Calculations on B2 YIr (Pm-3m, #221) with revTPSS yield a lattice parameter along the a axis of 3.396 angstrom. In experiments on it, a = 3.4 Å.

With PBE, we obtain for Na3Sn2ClF6 (R-3c, #167) a lattice parameter along the a axis of 5.847 angstrom and a lattice parameter c of 44.775 angstrom. When it is measured, a = 5.741, c = 43.503 Å (296 K, X-ray diffraction).

Calculations on antifluorite K2Se (Fm-3m, #225) with r2SCAN-L yield a lattice parameter along the a axis of 7.633 angstrom. In experiments on it, a = 7.692 Å (antifluorite).

Calculations on ScAu2 (I4/mmm) with revPBE+D3 yield a lattice parameter along the a axis of 3.488 angstrom and a lattice parameter c of 8.697 angstrom. In experiments on it, a = 3.508, c = 8.725 Å (MoSi2 type).

With HSEsol, we obtain for orthorhombic FeSi2 a lattice parameter along the a axis of 9.717 angstrom, a unit-cell edge length b of 7.612 angstrom and a lattice parameter c of 7.680 angstrom. When FeSi2 (Cmce) is measured, a = 9.877, b = 7.814, c = 7.83 Å (beta, orthorhombic, Cmce setting, powder XRD, on the paper's own axes).

Calculations on Zn3In2S6 (P3m1, #156) with r2SCAN yield a lattice parameter along the a axis of 3.876 angstrom and a lattice parameter c of 18.251 angstrom. In the lab, it shows a = 3.87, c = 18.9 Å (X-ray diffraction).

Calculations on spinel CdFe2O4 (Fd-3m) with LAK yield a lattice parameter along the a axis of 8.801 angstrom. Measurements on it find a = 8.69 Å (cF56).

With r2SCAN+D4, we obtain for monoclinic CrS a lattice parameter along the a axis of 3.751 angstrom, a unit-cell edge length b of 5.874 angstrom, a lattice parameter c of 5.995 angstrom and an angle β between lattice vectors a and c of 99.61 °.

Calculations on orthorhombic K3SbS4 with r2SCAN+D3 yield a lattice parameter along the a axis of 10.579 angstrom, a unit-cell edge length b of 11.223 angstrom and a lattice parameter c of 7.634 angstrom. Experimentally, it has a = 10.712, b = 11.289, c = 7.705 Å (diffraction, on the paper's own axes).

Calculations on Ni3B (Pnma, #62) with r2SCAN-L yield a lattice parameter along the a axis of 5.181 angstrom, a unit-cell edge length b of 6.603 angstrom and a lattice parameter c of 4.378 angstrom. Experimentally, Ni3B (Pnma) has a = 5.222, b = 6.617, c = 4.392 Å (293 K, diffraction, on the paper's own axes).

Calculations on colquiriite LiCaAlF6 with rVV10 yield a lattice parameter along the a axis of 5.037 angstrom and a lattice parameter c of 9.660 angstrom. In the lab, LiCaAlF6 (P-31c) shows a = 5.008, c = 9.643 Å.

Calculations on ReCl3 (R-3m, #166) with MS2 (remark: it relaxed far from the starting structure) yield a lattice parameter along the a axis of 10.223 angstrom and a lattice parameter c of 22.799 angstrom. Experiment gives it a = 10.27, c = 20.37 Å.

Calculations on CdI2-type TiTe2 with PBEsol yield a lattice parameter along the a axis of 3.699 angstrom and a lattice parameter c of 6.430 angstrom. In the lab, it shows a = 3.77, c = 6.51 Å (CdI2 type (C6)).

With BLYP, we obtain for Sn4As3 (R-3m) a lattice parameter along the a axis of 4.257 angstrom and a lattice parameter c of 39.115 angstrom. When it is measured, a = 4.09, c = 36.06 Å (laitakarite type).

With LDA, we obtain for L21 Ru2MnSi a lattice parameter along the a axis of 5.802 angstrom. In experiments on it, a = 5.887 Å (L21, 298 K).

With r2SCAN+D3, we obtain for YCo3B2 (P6/mmm) a lattice parameter along the a axis of 5.011 angstrom and a lattice parameter c of 2.928 angstrom. Measurements on it find a = 5.042 Å (298 K).

Calculations on Tl2Te (C2/c) with SCAN yield a lattice parameter along the a axis of 15.964 angstrom, a unit-cell edge length b of 9.065 angstrom, a lattice parameter c of 31.560 angstrom and an angle β between lattice vectors a and c of 99.78 °.

With PBE, we obtain for NaInTe2 (I4/mcm, #140) a lattice parameter along the a axis of 8.418 angstrom and a lattice parameter c of 7.273 angstrom. Experiment gives it a = 8.33 Å.

Calculations on RbSb (P2_12_12_1, #19) with BLYP yield a lattice parameter along the a axis of 7.520 angstrom, a unit-cell edge length b of 7.763 angstrom and a lattice parameter c of 13.314 angstrom. As measured, it has a = 7.197, b = 7.315, c = 12.815 Å (diffraction, on the paper's own axes).

Calculations on Au2HfAl (Fm-3m) with r2SCAN-L yield a lattice parameter along the a axis of 6.602 angstrom. Experimentally, it has a = 6.55 Å (Cu2AlMn type, from two-phase alloy of this nominal composition, X-ray powder diffraction).

With vdW-DF3-opt2, we obtain for Lu5Sn3 (P6_3/mcm, #193) a lattice parameter along the a axis of 8.687 angstrom and a lattice parameter c of 6.314 angstrom.

With vdW-DF3-opt2, we obtain for rock-salt HfN (Fm-3m) a lattice parameter along the a axis of 4.522 angstrom. Measurements on it find a = 4.525 Å (rock-salt).

Calculations on WCl6 (R-3) with PBE+D3 yield a lattice parameter along the a axis of 6.124 angstrom and a lattice parameter c of 16.769 angstrom. In the lab, it shows a = 6.09, c = 16.68 Å (α).

With r2SCAN+rVV10, we obtain for B2 IrAl a lattice parameter along the a axis of 2.986 angstrom. Experimentally, it has a = 2.983 Å (powder).